Q: What does GW (G₀W₀@LDA) give for Na2YBiO4 [P2/m] (at 7.5 GPa)?
A: The theoretical lowest direct bandgap is 3.839 eV.

Q: What does DFT (r2SCAN) give for CaPb2SnTe4 [P2/m] (+2.4% uniaxial strain along [001])?
A: The theoretical lowest direct bandgap is 0.779 eV.

Experiment gives Sr2SnO4 (Cmce) an optical gap of 4.6 eV (roughly, at an unstated temperature, by optical absorption).
Task: estimate the hybrid DFT (HSE06) result for distrontium stannate (Sr$_{2}$SnO$_{4}$) [Pbam, orthorhombic].
Answer: theoretical lowest direct bandgap 4.206 eV

Task: estimate the r2SCANh result for cadmium orthogermanate (Cd$_{2}$GeO$_{4}$) [C2/m, monoclinic].
Answer: theoretical lowest direct bandgap 1.915 eV

Task: estimate the r2SCAN+SOC result for Sc2AlGaN4 [C2/m].
Answer: theoretical lowest direct bandgap 2.058 eV

Task: estimate the TM result for ZnCdN$_{12}$ [P1, triclinic].
Answer: theoretical lowest direct bandgap 3.137 eV

Q: What does hybrid DFT (HSE06) give for Ba$_{2}$CaSe$_{3}$ [P$\bar{3}$m1, trigonal]?
A: The theoretical lowest direct bandgap is 3.252 eV.

Q: What does DFT-PBEsol give for AgCl6IrTl2 [P-3m1, trigonal] (lattice parameters set to Cs2AgIrCl6 values)?
A: The theoretical lowest direct bandgap is 1.960 eV.

Task: estimate the optPBE-vdW result for GeSi$_{3}$ [P$\bar{4}$m2, tetragonal].
Answer: theoretical lowest direct bandgap 0.801 eV

Q: What does hybrid DFT (HSE06) give for Li$_{2}$GaO$_{2}$F [P$\bar{3}$m1, trigonal]?
A: The theoretical lowest direct bandgap is 6.506 eV.

Q: What does sX-LDA give for Cd$_{2}$Be$_{2}$S$_{3}$Se [R3m, rhombohedral] (uniaxially strained by -1.5% along [1$\bar{1}$00], zero transverse strain)?
A: The theoretical lowest direct bandgap is 2.166 eV.

Task: estimate the evGW0@PBEsol result for orthorhombic LaYO3 [Pnma] (+1.2% biaxial strain in the (001) plane).
Answer: theoretical lowest direct bandgap 7.953 eV

Q: What does HSE12s give for Y$_{3}$Sc$_{2}$Ga$_{2}$N$_{7}$ [I4/mmm, tetragonal]?
A: The theoretical lowest direct bandgap is 1.335 eV and the m$_{h}$* (harmonic average over directions) is 0.366 m0.

In the lab, SnO2 (tetragonal, P42/mnm) shows a band gap of 3.6 eV.
Task: estimate the DFT (r2SCAN) result for anatase-type stannic oxide.
Answer: theoretical lowest direct bandgap 2.744 eV

Q: What does vdW-DF3-opt2 give for In$_{2}$Al$_{5}$P$_{3}$As$_{4}$ [R3m, rhombohedral] (in the unit cell of In$_{2}$Ga$_{5}$P$_{3}$As$_{4}$)?
A: The theoretical lowest direct bandgap is 1.392 eV.

Task: estimate the hybrid DFT (HSE06) result for WAlO4 [C2/m] (+1% biaxial strain in the (010) plane).
Answer: theoretical lowest direct bandgap 2.365 eV, strain energy 3.203 meV/atom and direction-averaged in-plane stress σ$_{ip}$ (positive for tension) 5.153 GPa

Q: What does PBE0 give for Cs$_{2}$PbF$_{6}$ [P$\bar{3}$m1, trigonal] (external pressure of 4.5 GPa)?
A: The theoretical lowest direct bandgap is 6.788 eV.

Task: estimate the hybrid DFT (HSE06) result for BaAl$_{2}$Se$_{2}$Te$_{2}$ [Cccm, orthorhombic] (uniaxial strain ∥ [100]: -2%).
Answer: theoretical lowest direct bandgap 3.406 eV

Task: estimate the WC result for CaMg$_{3}$Se$_{4}$ [Cm, monoclinic].
Answer: theoretical lowest direct bandgap 2.417 eV

In experiments on CaCl2 (Pnnm), the band gap is 10.5 eV (single crystal, XPS and quantum yield).
Q: What does HSE06@PBE give for rutile-type calcium dichloride?
A: The theoretical lowest direct bandgap is 6.987 eV.

Task: estimate the DD-RSH-CAM result for Al$_{4}$P$_{3}$As [R3m, rhombohedral] (external pressure of 4 GPa).
Answer: theoretical lowest direct bandgap 3.097 eV

Q: What does DFT (r2SCAN) give for ZnIn2SnO6 [R3] (+2.4% uniaxial strain along [0001])?
A: The theoretical lowest direct bandgap is 1.899 eV.

Experiment gives unstrained InGaO3 (β-Ga2O3 type, C2/m) a band gap of 3.3 eV (approximate).
Task: estimate the RS-DDH result for InGaO3 [Cmc21] (+0.75% uniaxial strain along [100]).
Answer: theoretical lowest direct bandgap 4.099 eV

Q: What does HSE06+D3(BJ) give for Hf$_{2}$SnS$_{2}$Se$_{4}$ [P3m1, trigonal]?
A: The theoretical lowest direct bandgap is 1.987 eV and the m$_{h}$* (harmonic average over directions) is 0.281 m0.

Q: What does AM05 give for GeS2 [P41212]?
A: The theoretical lowest direct bandgap is 2.258 eV.

Task: estimate the DFT (r2SCAN) result for Sc$_{2}$ZnSiO$_{6}$ [R3, rhombohedral].
Answer: theoretical lowest direct bandgap 4.661 eV

Task: estimate the DD-PBE0 result for Na$_{2}$MgHgF$_{6}$ [R3, rhombohedral].
Answer: theoretical lowest direct bandgap 8.197 eV

Q: What does B1WC give for ScGaAlN3 [Imm2] (-2% biaxial strain in the (001) plane)?
A: The theoretical lowest direct bandgap is 2.949 eV.

Q: What does hybrid DFT (HSE06) give for BaSr$_{2}$In$_{4}$O$_{9}$ [R32, rhombohedral]?
A: The theoretical lowest direct bandgap is 3.057 eV.

Task: estimate the HISS+SOC result for Si3Ge3N8 [R-3m].
Answer: theoretical lowest direct bandgap 5.056 eV, m$_{h}$* (harmonic average over directions) 0.747 m0, isotropic shear modulus μ (Hill approximation) 242.2 GPa, VRH Young's modulus 579.9 GPa, second-order elastic constant C$_{11}$ 691.9 GPa and second-order elastic constant C$_{12}$ 157.2 GPa

Q: What does optB86b-vdW give for Ca$_{4}$Al$_{3}$GaAs$_{4}$O$_{4}$ [P1, triclinic]?
A: The theoretical lowest direct bandgap is 2.018 eV.

Experimentally, unstrained LaAlO3 (perovskite, R-3c) has a band gap of 5.6 eV.
Task: estimate the DFT-PBEsol result for rhombohedral perovskite lanthanum aluminum oxide (uniaxially strained by +1.6% along [0001], zero transverse strain).
Answer: theoretical lowest direct bandgap 3.988 eV